(11-20) trigonal In2NP surface (P3m1, trigonal), d_slab = 5.8 Å by HSE03 -> calculated direct band gap 1.263 eV
Ti2Pt2GeSi (R3m) by r2SCAN+rVV10+SOC -> calculated direct band gap 1.389 eV
monoclinic germanium monophosphide (GeP) (C2/m, monoclinic) by HSE06@PBE -> calculated direct band gap 0.821 eV; vs experiment: band gap 0.9 eV
monoclinic HfSSe (C2/m, monoclinic), 2D slab, layer count 2 by r2SCAN+D3(BJ) -> calculated direct band gap 1.047 eV
monoclinic Ga3Al2As5 (Cm, monoclinic) by HSE06@PBE -> calculated direct band gap 1.712 eV; vs experiment: Al0.40Ga0.60As (alloy, F-43m): band gap 1.92 eV (film, 296 K, band-edge photoluminescence peak energy, composition by AES)
cubic potassium fluoride (KF) (Fm-3m, cubic) by SCAN -> calculated direct band gap 6.895 eV; vs experiment: band gap 10.9 eV
BaSnF4 (P4/nmm) by HSE06@PBE -> calculated direct band gap 4.489 eV
orthorhombic tridymite (silicon(IV) oxide) (C2221, orthorhombic), (110) slab, d_slab = 4.4 Å by HSE06@PBE -> calculated direct band gap 7.401 eV; vs experiment: bulk SiO2 (P42/mnm): optical gap 8.75 eV (single crystal, 290 K, optical absorption threshold)
orthorhombic Ge2NBr (Pmn21, orthorhombic) by PBE0@PBE -> calculated direct band gap 2.222 eV
monoclinic hafnium zirconate (HfZrO4) (P21/m, monoclinic), (010) slab, d_slab = 3.6 Å by HSE06@PBE -> calculated direct band gap 5.614 eV
BaSrO2 (P4/mmm), (110) surface, 10.7 Å film by GGA-PBE (remark: doubtful: the pseudopotential, basis or grid may have caused an error) -> calculated direct band gap 2.245 eV
InGaSb2, (11-20) slab, slab thickness of about 9 Å by HSE06@PBE -> calculated direct band gap 1.614 eV
(010) monoclinic MgCdZn2S4 surface (Cm, monoclinic), d_slab = 7.8 Å by GGA-PBEsol -> calculated direct band gap 2.515 eV
orthorhombic Mg4ZnO5 (Immm, orthorhombic) by GGA-PBE -> calculated direct band gap 3.872 eV
(100) K2NiF4-type caesium tetrachlorocadmate surface, d_slab = 10.8 Å by HSE -> calculated direct band gap 4.893 eV
Al2O3, (0001) film, about 9 Å thick, with In for the outermost Al by GGA-PBE -> calculated direct band gap 2.111 eV
AlBN2 (Pmc21), (010) surface, 15.0 Å film by HSE -> calculated direct band gap 3.189 eV
hexagonal boron nitride (BN) (P-6m2, hexagonal), 2D slab, layer count 4 by rev-vdW-DF2 -> calculated direct band gap 4.397 eV; vs experiment: BN (hexagonal (layered), P63/mmc): smallest direct gap 6.42 eV (film, 300 K, photocurrent excitation spectroscopy)
(101) tetragonal germanium(IV) oxide surface, d_slab = 9.6 Å by HSE06@PBE -> calculated direct band gap 2.930 eV; vs experiment: bulk GeO2 (rutile, P42/mnm): band gap 4.6 eV
C (Fd-3m), (111) surface, 6.2 Å film, hydrogen-capped by r2SCAN+D4 -> calculated direct band gap 3.314 eV; vs experiment: bulk C (diamond, Fd-3m): smallest direct gap 7.3 eV (298 K)
rhombohedral zirconium chloronitride (ZrNCl) (R-3m, rhombohedral), 2D slab, layer count 2 by HSE -> calculated direct band gap 3.214 eV; vs experiment: bulk ZrNCl (R-3m): smallest direct gap 3.4 eV (at an unstated temperature, by optical absorption)
α-diarsenic tritelluride (C2/m, monoclinic) by GGA-PBE -> calculated direct band gap 0.566 eV; vs experiment: band gap 0.43 eV
WMoO6 (Pm) by HSE06@PBE -> calculated direct band gap 3.902 eV
CdHgZnS3 (P3m1), (11-20) surface, 6.1 Å film by DFT-LDA -> calculated direct band gap 1.466 eV